Computed values

crystal, symmetry, system, functional, remark, result, measured
cubic CsLiNiF6, F-43m, -, PBE, -, volume 18 Å³/atom, -
monoclinic PbCd5S2Se4, Cm, -0.75% uniaxial strain along [010], GLLB-SC, doubtful, hole mass (harmonic mean over directions) 1.219 m_e, -
hexagonal Ca2SSe, P-6m2, -, PBEsol, without LO-TO splitting, highest zone-center phonon frequency 233 cm-1, -
rhombohedral Li2MgMn3O8, R-3m, -1.2% uniaxial strain along [0001], PBEsol, -, net magnetic moment 0.6 μB/atom, "Li2MgMn3O8 (P4332): net moment = 0.643 μB/atom (roughly, at 1.8 K, by magnetisation measurements, on a polycrystal)"
trigonal Ga2AlAs3, P3m1, -1.5% biaxial strain in the (0001) plane, PET-OMat-S (machine-learned potential), -, "energy relative to the unstrained cell 4.967 meV/atom; mean in-plane stress, positive in tension -2.288 GPa", -
rhombohedral TiCr3O6, R3, +4.5% shear strain between [1-100] and [0001], LDA+U, -, net magnetic moment 0.3 μB/atom, -
YZn4Al8, I4/mmm, -, PBE, -, density of states within about 0.4 eV of the Fermi level 0.440 states/eV per atom, -
orthorhombic Pb3HfTi2O9, Cmmm, at 6 GPa, PBEsol, -, mean electron effective mass 0.69 m_e, -